DFT results

formula & symmetry & functional & volume [Å³ per atom] & lab value \\
\hline
Ca12Al14O33 & I-4 & r2SCAN+rVV10 & 14.4 & - \\
CuInTe2 & I-42d & HSE06 & 30.6 & volume 29.33 Å³/atom (diffraction) \\
tetragonal WSi2 & I4/mmm & r2SCANh & 13.3 & volume 13.48 Å³/atom (diffraction) \\
Na2In2SiS6 & Cc & optB88-vdW & 25.0 & volume 24.43 Å³/atom (293 K, diffraction) \\
pyrite FeS2 & Pa-3 & PBE+U & 17.9 & volume 13.24 Å³/atom (diffraction) \\
chalcopyrite CuInSe2 & I-42d & PBE+D3 & 24.4 & volume 24.26 Å³/atom (diffraction) \\
rock-salt CsF & Fm-3m & r2SCAN+rVV10 & 26.3 & volume 27.11 Å³/atom (diffraction) \\
SnP2S6 & R3 & vdW-DF-cx & 22.2 & - \\
zinc blende GaSb & F-43m & r2SCAN+rVV10 & 28.4 & - \\
PtTe & R-3m & HSEsol & 22.2 & volume 22.65 Å³/atom (diffraction) \\
CsErZnSe3 & Cmcm & vdW-DF2 & 32.5 & volume 29.45 Å³/atom (153 K, diffraction) \\
Rb3Nb2AsSe11 & Cc & RPBE & 36.2 & volume 29.12 Å³/atom (diffraction) \\